Simulation summary

When neutral hydrogen in an interstitial position in Ti6RuCu5 (Cm) (36-atom cell, from the pure elements) is calculated with HSE (remark: doubtful: it includes the strain energy of another functional's geometry), the defect formation energy is -0.9 eV.
We ran r2SCAN+D3(BJ) on ordered SnSe1.5Te0.5 (Cc) (remark: doubtful: it includes the strain energy of another functional's geometry) and found that its energy of formation is -0.3 eV per atom.
We ran HSE on the (001) surface of Pd2Au2AgCu2 (C2/m) (11.8 Å film) and found that its density of states within about 0.2 eV of the Fermi level is 0.224 states/eV per atom.
Measurements on Ba2Ta15O32 (R-3) find a volume of 12.61 Å³/atom (diffraction). We ran HSE on Ba2Ta15O32 (R-3) and found that its volume is 13 Å³ per atom.
When a two-dimensional crystal of BiSBr (P21/m) (5 layers) is calculated with r2SCAN+D3(BJ), the electron affinity is 4.9 eV.
In the lab, undoped PbSe0.5Te0.5 (alloy, Fm-3m) shows a band gap of 0.3 eV (300 K, optical gap). When P substituting for Se in Pb2SeTe (Pmm2) (1 in 8) is calculated with r2SCAN-L, the computed widest gap near the Fermi level is 0.711 eV and the computed gap between filled and empty levels is 0.000 eV.
We ran r²SCAN on the (11-20) surface of ordered Hf1.5Ti0.5BiP (P3m1) (5.6 Å film) and found that its surface energy is 1.4 J/m².
When carbon substituting for selenium (site 1 of 2) in Pd3CuSe6 (R3) (1 in 24) is calculated with r²SCAN, the substitution energy is 4.1 eV.
We ran HSE on the (10-11) surface of Sr6Pt2Pd (P-31m) (14.1 Å film) and found that its density of states within about 0.2 eV of the Fermi level is 0.445 states/eV per atom.
We ran GGA-PBEsol on the (001) surface of MnGa12 (Im-3) (3.7 Å film) and found that its net moment is 0.3 μB per atom.
We ran r²SCAN on KP (P212121) and found that its energy of formation is -0.6 eV per atom.
We ran r²SCAN on the (110) surface of Ti2Ag5 (I4/mmm) (10.2 Å film) and found that its surface energy is 1.5 J/m².
When silicon substituting for arsenic in CaTaAs2 (R-3m) (1 in 14) is calculated with HSE (remark: doubtful: it includes the strain energy of another functional's geometry), the substitution energy is 1.3 eV.
When the (100) surface of PtNi2Cu5 (I4/mmm) (5.4 Å film) is calculated with HSE (remark: doubtful), the work function is 4.5 eV.
We ran GGA-PBEsol on the (110) surface of BeH2 (I-42d) (13.9 Å film) and found that its surface energy is 1.0 J/m².
When nitrogen substituting for oxygen (next to 3 Ga and 1 Ni) in inverse spinel NiGa2O4 (Imma) (1 in 16) is calculated with PBEsol+DMFT (remark: not the ground state), the largest lasting moment of a d shell in the paramagnet is 1.860 μB and the largest instantaneous moment of a d shell is 1.897 μB.
We ran r2SCAN+D3(BJ)-ATM on the (100) surface of AlBiO4 (Cmmm) (6.5 Å film) and found that its ionization potential is 7.5 eV.
We ran r2SCAN+SOC on the (0001) surface of D019 MoIr3 (8.7 Å film) and found that its density of states within about 0.2 eV of the Fermi level is 0.709 states/eV per atom.
When the (10-11) surface of Pd7Ag6 (R-3m) (4.4 Å film) is calculated with GGA-PBEsol, the density of states within about 0.2 eV of the Fermi level is 0.923 states/eV per atom.
We ran r²SCAN on a neutral vacancy on the carbon sublattice in V3C2 (R-3c) (40-atom cell) and found that its density of states within about 0.4 eV of the Fermi level is 0.546 states/eV per atom.
We ran HSE on ordered Ag2Te0.5Se0.5S2 (Cm) and found that its computed band gap is 0.0 eV.
We ran BEEF-vdW on bromine substituting for tellurium in ScTlTe2 (R-3m) (1 in 14) (remark: doubtful: it includes the strain energy of another functional's geometry) and found that its substitution energy is -0.3 eV.
We ran r²SCAN on BaCu4P2 (C2/m) and found that its lattice constant a is 3.957 Å, its lattice constant b is 15.21 Å and its lattice constant c is 4.023 Å.
We ran HSE on InSeO3F (P21/m) and found that its computed smallest direct gap is 5.273 eV.